Simulation summary

| crystal | space group | case | theory | remark | computed bandgap energy [eV] | lab value |
|---|---|---|---|---|---|---|
| indium gallium selenide (InGaSe₃) | Cc | - | r²SCAN+rVV10 | - | 1.77 | - |
| neodymium iron carbide (NdFeC₂) | Cc | - | r2SCAN | 4f levels left out | 0.00 | - |
| K₃SrV₃O₃H₉F₂₃ | P3 | - | HSE06 | - | 5.31 | - |
| SeO₂ | Cmce | without spin polarization | r²SCAN+rVV10 | - | 4.06 | - |
| CaBe₄CN₂ | R-3m | - | HSE06 | - | 1.86 | - |
| BaNi2HfO6 | C2/m | - | r²SCAN+U | - | 0.12 | - |
| LiSrCuO2 | P4122 | - | r2SCAN | - | 2.46 | - |
| GeS₂ | P6₂22 | - | r²SCAN+rVV10 | - | 1.71 | GeS2 (amorphous): optical gap 3.15 eV |
| cubic K2SiF6 | Fm-3m | - | HSE06 | - | 9.92 | optical gap 9.6 eV (powder, 7.3 K, exciton peak in synchrotron VUV luminescence excitation spectrum) |
| intermetallic ZrW | P321 | - | r2SCAN | - | 0.00 | - |
| Li₂CrSi₄O₁₀ | P-1 | - | r²SCAN+U+rVV10 | - | 3.15 | - |
| sodium iridium oxide (Na₂IrO₄) | Pbca | - | HSE06 | - | 0.00 | - |
| MgMnScO4 | C2/c | - | r²SCAN+U | - | 1.83 | - |
| ZnGa₂Sb₂Te | Imm2 | - | HSE06 with spin-orbit coupling | - | 0.93 | - |
| intermetallic Ca₂Sn | Pnma | - | HSE06 | - | 0.39 | band gap 0.9 eV (298 K) |
| calcium zirconium carbide (CaZr₅C₃) | P-3m1 | - | r2SCAN | - | 0.00 | - |
| AgBS2 | I-42d | - | r²SCANh | - | 2.98 | - |
| LiMgCdInTe₄ | I-4 | - | HSE06 | - | 2.31 | - |
| sodium ruthenium oxide (Na₄RuO₄) | I4/m | - | r2SCAN | - | 0.67 | - |
| sodium gallium chromium sulfide (NaGaCr₄S₈) | F-43m | - | HSE06 | - | 2.21 | - |
| Ti(CO₃)₂ | R-3 | - | r²SCAN+rVV10 | - | 2.58 | - |
| gallium aluminum arsenide (Ga₇Al₄As₁₁) | R3m | - | HSE06 | - | 1.60 | - |
| CaSi10N14 | P3m1 | - | HSE06 | - | 1.64 | - |
| phenacite-type Ge₃N₄ | - | - | DD-r²SCANH with spin-orbit coupling | - | 4.40 | - |
| cadmium telluride (CdTe) | Pbca | - | HSE06+D3 | - | 1.76 | CdTe (phase not stated): band gap 1.5 eV (rounded value) |
| ZnSiO₃ | R-3 | - | HSE06 | - | 4.91 | - |
| lithium zirconium oxide (Li₇Zr₂O₉) | Cm | - | HSE06 | - | 4.19 | - |
| Tl₂Sb₄Te | R-3m | - | r²SCAN+rVV10 | - | 0.00 | - |
| Mn₃CP | Cmcm | - | r²SCAN+rVV10 | - | 0.00 | - |
| zirconium ruthenium oxide (ZrRu₂O₇) | C2/c | - | r²SCAN+rVV10 | - | 0.44 | - |
| yttrium copper oxide (YCu₂O₄) | C2/c | - | HSE06 | - | 1.86 | - |
| copper iron scandium oxide (CuFeSc₂O₅) | Pmma | - | r²SCAN+U | - | 0.88 | - |